Simulation summary

Q: What does PET-OMAD-S (machine-learned potential) give for Na2Te in Fm-3m (remark: without LO-TO splitting)?
A: The highest zone-center phonon frequency is 153 cm-1.

Task: estimate the GGA-PBEsol result for PbTiO3 in P4mm (+1% biaxial strain in the (001) plane) (remark: without LO-TO splitting).
Answer: highest zone-center phonon frequency 619 cm-1
Experimentally, unstrained PbTiO3 (tetragonal perovskite, P4mm) has a highest zone-centre phonon of 626.8 cm⁻¹ (ceramic, 300 K, unpolarised Raman).

Task: estimate the PET-OMAD-S (machine-learned potential) result for InBN2 in P-4m2 (remark: without LO-TO splitting).
Answer: highest zone-center phonon frequency 888 cm-1

Task: estimate the SevenNet-l3i5 (machine-learned potential) result for TiWAl₆ in P4/mmm (remark: without LO-TO splitting).
Answer: highest zone-center phonon frequency 351 cm-1

Q: What does revPBE+D3(BJ) give for zinc silicon nitride in R3m (remark: without LO-TO splitting)?
A: The highest zone-center phonon frequency is 1030 cm-1.

Task: estimate the PET-OMAD-S (machine-learned potential) result for In₂GaP₂As in I-4m2 (remark: without LO-TO splitting).
Answer: highest zone-center phonon frequency 324 cm-1

Q: What does GGA-PBEsol give for WMoCSi in P3m1 (remark: without LO-TO splitting)?
A: The highest zone-center phonon frequency is 618 cm-1.

Task: estimate the GGA-PBEsol result for Al2NbRu3 in P4/mmm (remark: without LO-TO splitting).
Answer: highest zone-center phonon frequency 371 cm-1

Task: estimate the SevenNet-l3i5 (machine-learned potential) result for TiNbRu₂ in P4/mmm (remark: without LO-TO splitting).
Answer: highest zone-center phonon frequency 240 cm-1

Q: What does PET-OMAD-S (machine-learned potential) give for InBNSb in R3m (remark: without LO-TO splitting)?
A: The highest zone-center phonon frequency is 897 cm-1.

Task: estimate the MACE-MPA-0 (machine-learned potential) result for L12 Ag₃In (-1.5% biaxial strain in the (001) plane) (remark: without LO-TO splitting).
Answer: highest zone-center phonon frequency 138 cm-1

Q: What does GGA-PBEsol give for AgCuTi in P3m1 (remark: without LO-TO splitting)?
A: The highest zone-center phonon frequency is 243 cm-1.

Q: What does PET-OMAD-S (machine-learned potential) give for HfTaVC₂ in R3m (remark: without LO-TO splitting)?
A: The highest zone-center phonon frequency is 666 cm-1.

Task: estimate the CHGNet 0.3.0 (machine-learned potential) result for AlB2-type scandium diboride in P6/mmm (-0.8% biaxial strain in the (10-10) plane) (remark: without LO-TO splitting).
Answer: highest zone-center phonon frequency 573 cm-1

Q: What does rigid-ion Morse (force field) give for tetragonal rutile tin(IV) oxide (remark: without LO-TO splitting)?
A: The highest zone-center phonon frequency is 857 cm-1.
Measurements on SnO2 (P42/mnm) find a highest zone-centre phonon of 782 cm⁻¹ (rutile, single crystal, B2g).

Q: What does PET-MAD-S 1.6 (machine-learned potential) give for TiTaGe₂ in P4mm (remark: without LO-TO splitting)?
A: The highest zone-center phonon frequency is 324 cm-1.